DFT results

formula, space group, case, observed, functional, remark, volume [Å³ per atom]
BTe, No. 42, -, -, r2SCAN+D3(BJ), -, 21.1
Ta2Nb7, No. 12, -, -, r²SCAN, -, 18.0
Cr2AlB, No. 194, uniaxial strain ∥ [11-20]: +1.6%, -, HSE06, -, 11.1
LiTaRuGe, F-43m, -, -, MS2, -, 13.9
NaAgHgGeSSe3, No. 1, -1% (010) biaxial strain, -, HSE06, -, 26.6
Cs2SnBr3ClI2, No. 42, -, -, r²SCAN, -, 39.4
La2Rh3Ge, No. 166, -, -, HSEsol, -, 18.3
AgF, No. 194, -2.4% (0001) biaxial strain, unstrained AgF (Fm-3m): volume = 14.89 Å³/atom (diffraction), PET-OMat-S (machine-learned potential), -, 14.8
RhCu2In, No. 119, -, -, HSE06, -, 14.4
CSi11, No. 156, -, -, PBEsol, -, 18.4
NaAlSnO4, No. 82, -, -, LDA, -, 15.0
MoIr2Cu, No. 123, -, -, rev-vdW-DF2, -, 14.0
GeO2, No. 46, uniaxial strain ∥ [100]: +1%, unstrained GeO2 (P42/mnm): volume = 9.20 Å³/atom (diffraction), PBEsol, -, 19.1
GaN, No. 194, -, GaN (P63mc): volume = 11.52 Å³/atom (diffraction), GFN1-xTB (tight binding), -, 11.3
Hf2W3, No. 166, -, -, optB88-vdW, -, 17.8
YScIn2N4, No. 123, -, -, PET-OMAD-S (machine-learned potential), -, 12.8
ordered W0.25Mo0.75Se2, No. 187, -, -, HSE06+D3(BJ), -, 18.9
Y2PTe, R-3m, -, -, PET-MAD-S 1.6 (machine-learned potential), -, 26.3
Ag5Sn, No. 189, -2% (0001) biaxial strain, -, PBEsol, -, 17.2
Y4RuCo, I422, -, -, PBEsol, -, 22.9
InGa2B2As5, No. 160, P = 6 GPa, -, PET-OMat-S (machine-learned potential), -, 19.2
scheelite-type BaWO4, No. 88, -, -, r²SCAN, -, 16.8
Si, No. 206, +1% (110) biaxial strain, unstrained Si (Ia-3): volume = 18.26 Å³/atom (diffraction), SCC-DFTB (tight binding), -, 18.8
CuAuCdGeTe4, No. 82, -, -, revPBE0, -, 30.7
Ni2Ir, P-6m2, -, -, r²SCAN, doubtful, 12.2
Mg5ZnO6, No. 123, P = 4.5 GPa, -, PBEsol, -, 9.2
TiSe2, No. 14, -, TiSe2 (P-3m1): volume = 21.80 Å³/atom (diffraction), PBEsol, -, 20.1
K2TlAsCl6, R3, -, -, MS-PBEl, -, 33.7
RbGaH4, No. 216, +1% (111) biaxial strain, -, PBEsol, -, 17.2
Sb3PS2Se4, Cm, -, -, LDA, -, 23.9
BaSr3Ag4In4, Pm, -, -, PBEsol, -, 27.1
Sn2SiC, P3m1, -, -, r²SCAN, -, 19.5